Simulation summary

Calculations on beta-Li3VO4 with DFT-r2SCAN yield an average volume per atom of 10.5 Å³/atom. In experiments on it, the volume is 10.65 Å³/atom (diffraction).
With r2SCAN+rVV10, we obtain for AgFe2AlTe4 (I-42m) an average volume per atom of 28.9 Å³/atom.
With DFT-r2SCAN, we obtain for Cu2V6O15 (#2) an average volume per atom of 11.6 Å³/atom.
Calculations on Sr6Sn2NF (Fm-3m) with r2SCAN+rVV10 yield an average volume per atom of 28.0 Å³/atom.
Calculations on Co2ZnSi (#225) with DFT-r2SCAN yield an average volume per atom of 10.8 Å³/atom.
Calculations on ZrNiAl (#189) with DFT-r2SCAN yield an average volume per atom of 15.8 Å³/atom.
Calculations on YZr4N4 (#87) with DFT-r2SCAN yield an average volume per atom of 14.0 Å³/atom.
With DFT-r2SCAN, we obtain for Hf3Mn2Ga6 (#59) an average volume per atom of 16.5 Å³/atom. In experiments on it, the volume is 16.38 Å³/atom (diffraction).
With DFT-r2SCAN, we obtain for rock-salt InP (Fm-3m) an average volume per atom of 20.7 Å³/atom. In experiments on InP (F-43m), the volume is 25.03 Å³/atom (diffraction).
With r2SCAN+rVV10, we obtain for sulvanite Cu3VS4 (#215) an average volume per atom of 19.0 Å³/atom. As measured, it has a volume of 19.59 Å³/atom (diffraction).
Calculations on Y3Sc2Rh3 (Cmcm) with DFT-r2SCAN yield an average volume per atom of 22.1 Å³/atom.
With DFT-r2SCAN, we obtain for YInO3 (#185) an average volume per atom of 14.0 Å³/atom. When it is measured, the volume is 13.86 Å³/atom (diffraction).